Calculated properties

RuCuAl4 [I422], Cd substituting for Al, 25% Cd by DFT (LDA) (remark: doubtful: the cells may differ in a second way, such as a distortion that only some of them made, so their differences needn't come from the stated change) -> mean density of states in a window of roughly ±0.4 eV centred on E_F 0.420 states/eV per atom
tin monocarbide (SnC) [#156] by HSE06+D3(BJ) -> calculated largest energy gap near the Fermi level 1.522 eV, calculated energy of the lowest unoccupied state relative to the highest occupied state 1.522 eV
carborundum (SiC) [#51], (100)-oriented surface, 6.0 Å film by DFT-r2SCAN -> surface energy 1.93 J/m^2 [measured: SiC (hexagonal, P63mc): mean surface energy 3 J/m²]
ordered In₀.₅Ga₁.₅O₃ [#146] by DFT-PBE -> heat of formation -1.73 eV atom⁻¹
Ba1 Hf1 O6 Sr1 Zr1 [#15] by DFT-r2SCAN -> heat of formation -3.69 eV atom⁻¹
Bi1 Pt4 Sb7 [#146] by PET-OMat-S (machine-learned potential) -> polycrystalline transverse sound velocity 2.121 km/s, elastic-constant Debye temperature T_D 245.1 K
Janus SnSSe [#156], 2D form, 1 layer by HSE06@PBE -> calculated energy gap 1.60 eV [measured: SnSSe (alloy, P-3m1): band gap 1.59 eV (nanostructure, diffuse reflectance)]
ordered Mg₂.₅Zn₂.₅Au [#6] by DFT-PBEsol -> calculated energy gap 0.00 eV
rhombohedral Bi [R-3m], (10-11) surface, 14.8 Å film by DFT-PBEsol -> ⟨d_NN⟩ 3.085 Å, distance between the top and bottom atomic planes of the slab 13.04 Å, minimum interatomic distance 3.085 Å
As1 Be1 Li1 [#129] by DFT-PBE -> calculated energy gap 0.99 eV
Co1 Fe3 [#65] by DFT-r2SCAN -> net magnetic moment μ 2.46 Bohr magnetons per atom [measured: Fe0.75Co0.25 (alloy, Im-3m): saturation moment per atom 2.45 μB (magnetization)]
In3P2As [I-4m2], (100) surface, 6.3 Å film by PBE+D4 (remark: doubtful: it includes the strain energy of another functional's geometry) -> surface energy 0.79 J/m^2
Co1 Si1 Ti1 (001) surface [#62], 3.4 Å film by DFT-r2SCAN -> E_vac − E_F 3.93 eV
2H delafossite copper(I) aluminate (112̄0) surface, 7.2 Å film by DFT-HSE06 -> calculated lowest direct bandgap 2.928 eV
CdO, (001) film, about 12 Å thick, with Fe for the outermost Cd by DFT-PBEsol -> mean density of states in a window of roughly ±0.2 eV centred on E_F 0.799 states/eV per atom, spin polarisation near the Fermi level -94.75 %, maximum site-projected spin moment 3.350 μ_B
rocksalt tantalum monocarbide [#225] by DFT-PBE (remark: doubtful) -> mean density of states in a window of roughly ±0.4 eV centred on E_F 0.318 states/eV per atom